First-principles data

compound & symmetry & method & volume [Å³ per atom] & experimental value \\
\hline
monoclinic S2 Sc2 Se2 Te3 Y2 & P2/m & DFT (r2SCAN) & 29.6 & - \\
CsCl-type LaIn & Pm-3m & r²SCAN+rVV10 & 30.4 & - \\
triclinic Cl1 H3 I1 N1 Sn1 & P1 & rev-vdW-DF2 & 20.1 & - \\
Ba2GaBi2P2 & Cccm & r²SCAN+rVV10 & 30.9 & - \\
tetragonal Ir2 Os2 Si4 Sr1 Th1 & P-4m2 & DFT (r2SCAN) & 17.7 & - \\
HgV2O6 & C2/m & r²SCAN+D4 & 12.2 & HgV2O6 (Pbca): volume 11.81 Å³/atom (diffraction) \\
tetragonal P2 Sn1 Te1 Zn2 & I-4m2 & DFT (r2SCAN) & 24.4 & - \\
monoclinic ordered Zn6Ga0.5Al1.5Sb4Te5 & P21 & r²SCAN+rVV10 & 28.7 & - \\
trigonal ordered Sn0.5Si0.5As & P3m1 & r²SCAN+rVV10 & 26.0 & - \\
monoclinic Cs3 Sb8 Ta1 & C2 & DFT (r2SCAN) & 48.0 & - \\
orthorhombic Hg1 Mg2 Te3 & Fdd2 & DFT (r2SCAN) & 34.3 & - \\
monoclinic Bi2 O6 W1 & P2/c & hybrid DFT (HSE06) & 14.5 & Bi2 O6 W1 (Pca21): volume 13.55 Å³/atom (diffraction) \\
GeAsSe & P-3m1 & r²SCAN+rVV10 & 22.8 & GeAsSe (Pnna): volume 24.94 Å³/atom (diffraction) \\
PbBiMnO4 & P21/c & r²SCAN+U & 16.1 & - \\
monoclinic Hf1 O9 Ta2 Zr1 & C2/m & hybrid DFT (HSE06) & 14.2 & - \\
rhombohedral Cu1 Mg2 Ni1 Sb1 Sn1 & R3m & r²SCAN+rVV10 & 18.8 & - \\
rhombohedral As2 Ge2 Mg1 Se2 & R-3m & r²SCAN+rVV10 & 23.9 & - \\
cubic Hf1 Pd6 Sc1 & Fm-3m & DFT (r2SCAN) & 15.7 & - \\
orthorhombic In1 S1 & Immm & DFT (r2SCAN) & 26.6 & In1 S1 (Pnnm): volume 23.29 Å³/atom (diffraction) \\
monoclinic Ag3 Au1 Ga2 In2 Te8 & P2 & r²SCAN+rVV10 & 31.6 & - \\
orthorhombic Mg5 Y1 Zr4 & Cmmm & DFT (r2SCAN) & 24.0 & - \\
Mg10N & P-3m1 & DFT (r2SCAN) & 20.6 & - \\
Lu3Au3Bi4 & I-43d & DFT (r2SCAN) & 25.1 & - \\
hexagonal ordered NbSe0.25S0.75 & P-6m2 & DFT (r2SCAN) & 16.2 & - \\